Calculated properties

Calculations on w-BN in P63mc ((0001) plane strained biaxially by -1.5%) with PBE0@PBE yield a calculated smallest direct gap of 10.72 eV. In experiments on BN (hexagonal (h-BN), P63/mmc), the smallest direct gap is 6.4 eV (film, 300 K, photocurrent spectroscopy).
Calculations on LiAsSe2 in P4/mmm with DFT (PBEsol) yield a shear modulus (Hill average) of 35.18 GPa, a Young's modulus (Hill average) of 89.77 GPa, a Poisson's ratio (Hill average) of 0.276, a longitudinal speed of sound in a polycrystal of 4.682 km/s, a transverse speed of sound in a polycrystal of 2.605 km/s and an elastic Debye temperature of 322.5 K.
With DFT (PBEsol), we obtain for rock-salt SrTe ((001) plane strained biaxially by -0.8%) a volume of 35.6 Å³ per atom.
Calculations on GaN in P63/mmc with rVV10 yield a mean electron mass of 0.17 electron masses. Experiment gives GaN (wurtzite, P63mc) an electron mass of 0.2 m_e.
With DFT (PBE), we obtain for AlBiO4 in P3121 a density of 4.975 g/cm³, a mean distance to the nearest neighbour of 1.817 Å, a lattice constant a of 5.302 Å, a lattice constant c of 12.34 Å and a mean distance from the Bi site to its 4 nearest neighbours of 2.018 Å.
With SevenNet-l3i5 (machine-learned potential), we obtain for a nanosheet of SnMoS4 an energy of formation of -0.39 eV per atom.
With PBE0@PBE, we obtain for stishovite (SiO2) (under uniaxial strain of +4.5% in the [110] direction, other dimensions fixed) a calculated smallest direct gap of 7.591 eV. When unstrained SiO2 (P42/mnm) is measured, the optical gap is 8.75 eV (single crystal, 290 K, optical absorption threshold).
Calculations on Ga2AlAs3 in Imm2 (-1% biaxial strain in the (001) plane) with SevenNet-l3i5 (machine-learned potential) yield a lowest optical phonon at the zone centre (negative if imaginary) of 78.16 cm⁻¹.
With DFT (PBEsol), we obtain for zinc-blende ZnSe ((001) plane strained biaxially by +1%) a volume of 22.6 Å³ per atom. Experiment gives unstrained ZnSe (F-43m) a volume of 22.76 Å³/atom (diffraction).
With r2SCAN+D3(BJ), we obtain for ZrSn2S6 in C2/m ((001) plane strained biaxially by -0.75%) a volume of 22.8 Å³ per atom.
Calculations on TiTaNbRu3 in Pmm2 (at 4 GPa) with DFT (r2SCAN) yield a calculated band gap of 0.00 eV.
Calculations on SnC in P63/mmc (on the lattice of TiC) with SCAN yield a density of states within about 0.2 eV of the Fermi level of 0.116 states/eV per atom.
Calculations on In2CO3 in P63/mcm with MACE-MPA-0 (machine-learned potential) (remark: without LO-TO splitting) yield a top optical phonon of 1182 cm⁻¹.
Calculations on Mo7RuN8 in P-3m1 (-1.5% biaxial strain in the (0001) plane, other dimensions held) with PET-OMAD-S (machine-learned potential) yield an energy relative to the unstrained cell of 10.54 meV/atom and a mean in-plane stress, positive in tension of -11.97 GPa.
Calculations on SrP2 in I4/mmm with PET-OMAD-S (machine-learned potential) yield a volume of 23.9 Å³ per atom.
Calculations on a nanosheet of ordered TiS0.5Se1.5 with DFT (r2SCAN) (remark: doubtful) yield a mean electron mass of 0.92 electron masses.
With DFT (PBE), we obtain for ordered In0.5Ga0.5N in P3m1 (+3% strain applied along the [11-20] axis) a mean transverse strain of -0.803 %.
Calculations on BaAl2HfO6 in R32 (at 6 GPa) with DFT (PBE) yield a hole mass (harmonic mean over directions) of 1.080 m_e.
Calculations on hcp Ir with DFT (r2SCAN) yield a bulk modulus of 376 GPa. In experiments on Ir (fcc, Fm-3m), the bulk modulus is 371 GPa (298 K, annealed).
Calculations on rock-salt ZnO with DFT (LDA) yield a volume of 9.4 Å³ per atom. Experimentally, ZnO (P63mc) has a volume of 11.90 Å³/atom (298 K, diffraction).
Calculations on ordered Si0.25Ge1.75Mo in Pm ((001) plane strained biaxially by +3%) with PET-OMAD-S (machine-learned potential) yield a volume of 15.9 Å³ per atom.
Calculations on a nanosheet of NbMoTe4 with DFT (PBEsol) yield a lattice constant a of 3.523 Å, a lattice constant b of 6.085 Å, a mean distance to the nearest neighbour of 2.722 Å, a height between the outermost atoms of 3.817 Å, a shortest distance from Nb to its first shell of neighbours of 2.766 Å and a longest distance from Nb to its first shell of neighbours of 2.777 Å.
Calculations on ordered Ge0.625Si0.375 in P3m1 (at 1.5 GPa) with DFT (PBE) yield a change in volume of -1.989 %.
Calculations on GeSi11 in Pmm2 with GFN1-xTB (tight binding) yield a lowest optical phonon at the zone centre (negative if imaginary) of 79.14 cm⁻¹.
Calculations on Fe3SeO6 in R3 (cell parameters taken from Fe3SO6) with rSCAN yield a net moment of 0.40 μB per atom.
With DFT (PBE), we obtain for CoNiCu2 in Pmm2 (+2% uniaxial strain along [100], other dimensions held) a calculated band gap of 0.00 eV.
Calculations on Sr3HfTi2O9 in P4/mmm with hybrid DFT (HSE06) yield a calculated band gap of 3.12 eV.
With DFT (LDA), we obtain for ZrSi5N8 in I-4 (+1.5% biaxial strain in the (001) plane, other dimensions held) a calculated smallest direct gap of 3.269 eV.
Calculations on Ba2TiSiO6 in Fm-3m with MACE-MPA-0+D3(BJ) (machine-learned potential) yield a longitudinal speed of sound in a polycrystal of 7.576 km/s, a transverse speed of sound in a polycrystal of 4.442 km/s and an elastic Debye temperature of 643.4 K.
With DFT (r2SCAN), we obtain for ordered W0.5Mo0.5S2 in P-3m1 (remark: doubtful: it includes the strain energy of another functional's geometry) an energy of formation of -0.97 eV per atom.
Calculations on KLaTi2O6 in Amm2 ((001) in-plane biaxial strain of +1%, no out-of-plane cell relaxation) with PW91 yield an energy relative to the unstrained cell of 2.783 meV/atom and a mean in-plane stress, positive in tension of 3.601 GPa.
Calculations on B1 MgS with HSE06@PBE yield a calculated smallest direct gap of 4.738 eV.